Calculated properties

We ran r2SCAN on PrIr3Be2 (P6/mmm) and found that its V/N is 14.9 Å³/atom. When TiMo7 (P4/mmm) is calculated with r2SCAN, the bulk resistivity at room temperature is 6.6 uOhm cm. When CsPaO3 (Pm-3m) is calculated with r2SCAN with the gap of HSE06, with independent particles, the n_max at 450 nm is 2.09. When wurtzite-stannite Cu2MgSiS4 is calculated with r2SCAN+U, the V/N is 18.8 Å³/atom. In the lab, it shows a volume of 18.83 Å³/atom (293 K, diffraction). When SrCu4P3 (P4/mmm) is calculated with r2SCAN, the ΔEf is -0.46 eV atom⁻¹. When Ho2Hg (Pnma) is calculated with r2SCAN, from the optical spectrum, the Drude plasma frequency is 1.56 eV. When gahnite (ZnAl2O4) is calculated with Slack's formula on r2SCAN's elastic constants, the phonon thermal conductivity at T = 300 K (Slack model) is 16.0 W m⁻¹ K⁻¹. As measured, it has a thermal conductivity of 27.3 W/(m K) (ceramic, 97.0% dense, xenon flash). We ran r2SCAN on InTi4N3 (P63/mmc) and found that its lowest Drude plasma frequency in any crystal direction is 1.64 eV, its free-carrier plasma frequency along the direction where it is highest is 1.90 eV, its ωp,a is 1.64 eV, its Drude plasma frequency for E ∥ b is 1.64 eV, its unscreened plasma frequency along c is 1.90 eV and its Fermi velocity (RMS average) is 2.50 10⁵ m/s. When YPtGa5 (P4/mmm) is calculated with r2SCAN, the modulus of rigidity (G) is 43 GPa and the elastic modulus is 111 GPa. We ran r2SCAN on NaMoO3 (Pm-3m) and found that its ΔEf is -2.19 eV atom⁻¹. We ran r2SCAN+rVV10 on EuCd2I6 (P-31m) (temperature: 300) (remark: without scattering by spins) and found that its max. principal κL (300 K, BTE, r2SCAN) is 0.78 W m⁻¹ K⁻¹, its Tr(κL)/3 of the isotopically pure material at 300 K (BTE, r2SCAN functional) is 0.63 W m⁻¹ K⁻¹, its lattice thermal conductivity along the a axis at 300 K from the Boltzmann transport equation with r2SCAN is 0.78 W m⁻¹ K⁻¹, its lattice thermal conductivity along the b axis at 300 K (BTE, r2SCAN) is 0.78 W m⁻¹ K⁻¹ and its lattice thermal conductivity κL in the c direction at 300 K from the phonon BTE with the r2SCAN functional is 0.33 W m⁻¹ K⁻¹. We ran r2SCAN on Mn2CoGe (Imm2) and found that its density is 7.63 g/cm3, its signed distance to the hull of all other phases (positive above) is 92 meV atom⁻¹, its atomisation energy per atom is 3.89 eV atom⁻¹ and its DOS(EF) is 0.56 per eV per atom. We ran r2SCAN on AlVO4 (P3121) (temperature: 300) and found that its max. principal κL (300 K, BTE, r2SCAN) is 2.65 W m⁻¹ K⁻¹, its Tr(κL)/3 of the isotopically pure material at 300 K (BTE, r2SCAN functional) is 1.99 W m⁻¹ K⁻¹, its fractional four-phonon contribution to the inverse lifetime of heat-carrying phonons at 300 K from Boltzmann transport theory at the r2SCAN level is 40.4 %, its thermal-conductivity-weighted median phonon mean free path at 300 K from r2SCAN BTE calculations is 3.1 nm, its lattice thermal conductivity along the a axis at 300 K from the Boltzmann transport equation with r2SCAN is 1.65 W m⁻¹ K⁻¹ and its lattice thermal conductivity along the b axis at 300 K (BTE, r2SCAN) is 1.65 W m⁻¹ K⁻¹. When chalcopyrite CaGeN2 is calculated with r2SCANh, of the electrons alone, at long wavelengths, the Δn is 0.066 and the refraction index is 2.225. We ran G0W0@r2SCAN (with r2SCAN's spin-orbit coupling added) on Zn5Se4S (I-4) and found that its computed direct bandgap Eg,dir (G0W0 with SOC) is 2.74 eV and its computed G₀W₀+SOC gap difference Eg(direct) − Eg(fundamental) is 0.00 eV. We ran r2SCAN on γ-Cu3SbS3 and found that its ΔEf is -0.27 eV atom⁻¹. Experiment gives Cu3SbS3 (P21/c) a formation enthalpy of -189.3 kJ/mol (powder, 298 K, EMF with solid electrolyte). When a (001)-oriented Zr2NbC2 surface (C2/m) is calculated with r2SCAN, the work function is 2.78 eV. When a (015)-oriented SmMg2Ga4 surface (Immm) is calculated with r2SCAN, the surface energy σ is 0.93 J m⁻². When the (021) surface of LaMoO4 (C2/c) is calculated with r2SCAN, the surface energy σ is 0.85 J m⁻². When Sc2InO (Cmcm) is calculated with Boltzmann equation in r2SCAN (remark: without scattering by electrons; metallic, and in good metals electrons carry most of the heat; the lattice part leaves out scattering by electrons, so may be too high), the κph anisotropy ratio (max/min, 300 K, r2SCAN-BTE) is 2.91, the worst-direction phonon thermal conductivity kph at 300 K (Boltzmann transport, r2SCAN) is 4.74 W m⁻¹ K⁻¹ and the average lattice thermal conductivity at 300 K (r2SCAN) is 10.4 W m⁻¹ K⁻¹. We ran HSE06 on ordered LiSn0.5Ge0.5S2 (I-42m) (carriers: holes) and found that its smallest principal hole effective mass (HSE06) is 0.45 mₑ, its largest eigenvalue of the HSE06 hole effective mass tensor is 1.00 mₑ, its assured DOS mass md* for holes from HSE06 is 1.29 mₑ, its hole Fermi surface complexity factor (HSE06) is 2.5, its assured p-type complexity factor at the HSE06 level is 2.5 and its smallest HSE06 direct gap between the top two valence bands near the band edge is 0.56 eV. When Pb2Sb2Te4S (P-3m1) (temperature: 600, bands: hse06, doping: 19) is calculated with Boltzmann transport at a constant relaxation time (r2SCAN's bands fitted to HSE06's, without spin-orbit coupling), the S (p = 10¹⁹ cm⁻³, T = 600 K, constant τ) is 181 uV/K, the hole inertial (conductivity) effective mass at 600 K for p = 10¹⁹ cm⁻³ is 0.22 mₑ, the Fermi surface complexity factor at a hole concentration of 10¹⁹ cm⁻³ and 600 K is 0.8, the maximum p-type power factor at 600 K (τ = 10 fs) is 6.4 μW/(cm K²), the p-type PF_max (best axis, 600 K, τ = 10 fs) is 19.1 μW/(cm K²) and the thermoelectric power factor (PF) anisotropy ratio, best/worst axis, with hole doping optimised for the best axis (T = 600 K) is 1.5. We ran r2SCAN+rVV10 on ilmenite-type CuVO3 (R-3) and found that its density is 5.53 g/cm3, its signed distance to the hull of all other phases (positive above) is -21 meV atom⁻¹ and its atomisation energy per atom is 5.49 eV atom⁻¹. We ran HSE06 on olivine-type Mg2SnS4 and found that its Nv*K* (electrons, HSE06) is 1.1, its smallest principal electron effective mass (HSE06) is 0.38 mₑ, its effective mass m* of electrons along the axis of largest mass from the HSE06 hybrid functional is 0.81 mₑ, its HSE06 minimum direct CB1–CB2 splitting near the CBM is 0.03 eV, its assured HSE06 conduction-band complexity factor is 0.9 and its assured DOS mass md* for electrons from HSE06 is 0.34 mₑ.